First-principles data

formula, space group, system, theory, mean atomic volume [Å^3/atom], measured
Ge2PtS6, C2/m, -, rVV10, 20.2, -
Si (elemental silicon), Ia-3, uniaxial strain ∥ [001]: -1.5%, MACE-MPA-0 (machine-learned potential), 18.3, unstrained Si (Ia-3): volume 18.26 Å³/atom (diffraction)
Pt, Fm-3m, -, PET-MAD-S 1.6 (machine-learned potential), 15.4, volume 15.09 Å³/atom (diffraction)
SrMg2P2, I4/mmm, -, r²SCAN, 22.6, -
Cu2AlGaTe4, I-4, -, LDA, 26.5, -
Bi8Te3S9, Pm, -, r²SCAN+D3(BJ), 27.6, -
SrPbC4N4S4, C2, -, BEEF-vdW, 20.5, -
PbHgS2, P-3m1, -, r²SCAN, 24.1, -
WMo2Cr, F-43m, -2.25% biaxial strain in the (001) plane, LDA, 13.7, -
LaPdAuZn, R3m, -, MS1, 21.2, -
Sr4Zr3PbO12, Im-3m, -, PBEsol, 14.3, -
AlCd, P-6m2, (3+3) SL, HSE12s, 19.8, -
Sr2Sn4Sb3As, Cm, -, r²SCAN, 31.6, -
Cs2Na2Mg4AsP3, I4mm, -, r²SCAN, 27.8, -
CdZn2SeTe2, P3m1, -, PBEsol+U, 27.8, -
W2N3 (ditungsten trinitride), P6_3/mmc, -, r²SCAN+D3(BJ), 11.2, -